First-principles data

| Crystal | Space group | Case | Functional | Result | experiment |
|---|---|---|---|---|---|
| tetragonal Mn2LaCaSi2 | P4mm | - | r²SCAN | maximum local magnetic moment 3.67 μB; μ0M 0.00 T; absolute DOS spin polarization at EF 0.0 %; energy of the lowest non-ferromagnetic order relative to the ferromagnetic state -188 meV per magnetic atom | - |
| orthorhombic PtYSi | Imm2 | - | r²SCAN | ΔEf -1.27 eV atom⁻¹ | - |
| CaNi(CN)2 | R-3m | - | r2SCAN+rVV10 | volume 15.8 Å³/atom | - |
| perovskite CoGdO3 | - | - | GGA-PBE | ΔEf -2.23 eV atom⁻¹ | - |
| cubic BiAcRa2O6 | Fm-3m | - | r²SCAN | volume 18.4 Å³/atom | - |
| orthorhombic OsK2SbO6 | Imma | - | r²SCAN | ΔEf -1.58 eV atom⁻¹ | - |
| orthorhombic Mo2KOF5 | I222 | - | r²SCAN | net magnetic moment μ 0.00 μ_B/atom | - |
| tetragonal Cd4RbP3 | P4/mmm | - | HSE | calculated electronic band gap 1.06 eV | - |
| CuHgSeI | P3m1 | - | r2SCAN+rVV10 | density 6.97 g/cm3; cohesive energy 2.38 eV atom⁻¹ | - |
| tetragonal RuReVGe | P4/nmm | - | GGA-PBE | volume 13.9 Å³/atom | - |
| rhombohedral cesium tin fluoride | R3m | - | HSE | calculated direct band gap 4.13 eV | - |
| hexagonal SrLiAs | P63/mmc | nonmagnetic calculation | r²SCAN | volume 23.8 Å³/atom | SrLiAs (Pnma): volume = 23.13 Å³/atom (295 K, diffraction) |